{"formula": "Hf2Ge", "sg": "I4/mcm", "case": "+2% biaxial strain in the (001) plane", "xc": "PBE", "atomic volume [Å³ per atom]": 20}
{"formula": "Fe2PtPd3Ni2", "sg": "Pmm2", "case": "+1.6% biaxial strain in the (001) plane", "xc": "SevenNet-l3i5 (machine-learned potential)", "atomic volume [Å³ per atom]": 14}
{"formula": "TiVO4", "sg": "Cmmm", "case": "-1% uniaxial strain along [001]", "xc": "PBE", "atomic volume [Å³ per atom]": 10}
{"formula": "cubic SrF2", "sg": "Fm-3m", "experiment": "volume 16.26 Å³/atom (diffraction)", "xc": "r2SCAN", "atomic volume [Å³ per atom]": 16}
{"formula": "Co3Sn2O8", "sg": "P2_1/c", "xc": "PBE+U", "atomic volume [Å³ per atom]": 13}
{"formula": "TaSi3C4", "sg": "P3m1", "xc": "PBE", "atomic volume [Å³ per atom]": 11}
{"formula": "TiNbCo4", "sg": "F-43m", "case": "+2.4% biaxial strain in the (111) plane", "xc": "PBEsol", "atomic volume [Å³ per atom]": 12}
{"formula": "WMoSe4", "sg": "P-6m2", "case": "-1% biaxial strain in the (0001) plane", "xc": "GFN1-xTB (tight binding)", "remark": "doubtful: it relaxed to a cell whose proportions differ from the given one's by over 8%", "atomic volume [Å³ per atom]": 19}
{"formula": "stannite Cu2ZnSiS4", "sg": "I-42m", "experiment": "Cu2ZnSiS4 (Pmn21): volume 18.26 Å³/atom (296 K, diffraction)", "xc": "MACE-MPA-0 (machine-learned potential)", "atomic volume [Å³ per atom]": 18}
{"formula": "Ge3Si2C", "sg": "P3m1", "case": "+1% biaxial strain in the (11-20) plane", "xc": "GFN1-xTB (tight binding)", "atomic volume [Å³ per atom]": 20}
{"formula": "Zr2SnGeO8", "sg": "Cmm2", "xc": "PBEsol", "atomic volume [Å³ per atom]": 12}
{"formula": "Ge4S2SeTe", "sg": "I-4m2", "case": "at 4 GPa", "xc": "r2SCAN", "atomic volume [Å³ per atom]": 21}
{"formula": "wurtzite InAs", "experiment": "InAs (F-43m): volume 27.79 Å³/atom (diffraction)", "xc": "GFN1-xTB (tight binding)", "atomic volume [Å³ per atom]": 28}
{"formula": "WMo3N2", "sg": "Imm2", "case": "+0.8% biaxial strain in the (100) plane", "xc": "PET-OMat-S (machine-learned potential)", "atomic volume [Å³ per atom]": 12}
{"formula": "VNbO4", "sg": "I-4m2", "xc": "PBEsol", "atomic volume [Å³ per atom]": 12}
{"formula": "SnSiGe2O8", "sg": "C2/c", "xc": "MACE-MPA-0 (machine-learned potential)", "atomic volume [Å³ per atom]": 10}